First-principles data

At the MS2 level, Na2Ta4O11 (space group R-3c) shows a formation energy per atom of -2.78 eV/atom.

According to HSE06+D3, Rb2CuCl4 (space group Cmce) has an average volume per atom of 27.5 Å^3/atom. As measured, it has a volume of 28.70 Å³/atom (diffraction).